First-principles data

Measurements on CdV2O6 (C2/m) find a volume of 12.01 Å³/atom (diffraction). Within r2SCAN+D3(BJ)-ATM, orthorhombic CdV2O6 [Amm2] is found to have a cell volume per atom of 16.9 Å³ per atom.

orthorhombic CaB2Te4 [Cccm] was studied in r2SCAN+rVV10, where its cell volume per atom equals 26.3 Å³ per atom.

monoclinic ZrS2Br2 [C2/m] (+1% (001) biaxial strain) was studied in LDA, where its cell volume per atom equals 24.7 Å³ per atom.

Within r2SCAN, monoclinic Au2Al [C2/m] is found to have a cell volume per atom of 17.1 Å³ per atom.

Within HSE06, tetragonal Mn4Co3Ni [P4/mmm] (remark: doubtful: the cell isn't fully relaxed) is found to have a cell volume per atom of 12.9 Å³ per atom.

monoclinic PbCd3Se2Te2 [Cm] was studied in LDA, where its cell volume per atom equals 30.5 Å³ per atom.

In3GaP2As2 [Cm] was studied in LDA, where its cell volume per atom equals 24.8 Å³ per atom.

beta1-Cu3Al [Fm-3m] (+1.5% uniaxial strain along [111]) was studied in MS-PBEl, where its cell volume per atom equals 12.2 Å³ per atom.

Within PBEsol, hexagonal MgYAl [P63/mmc] is found to have a cell volume per atom of 22.9 Å³ per atom.

monoclinic Cd2Sn2As2BiSb [C2] was studied in SevenNet-l3i5+D3(BJ) (machine-learned potential), where its cell volume per atom equals 31.5 Å³ per atom.

tetragonal Sr2CoAuN [P4/mmm] was studied in PBEsol, where its cell volume per atom equals 20.0 Å³ per atom.

TiRh7 [Fm-3m] was studied in MACE-MPA-0 (machine-learned potential), where its cell volume per atom equals 14.3 Å³ per atom.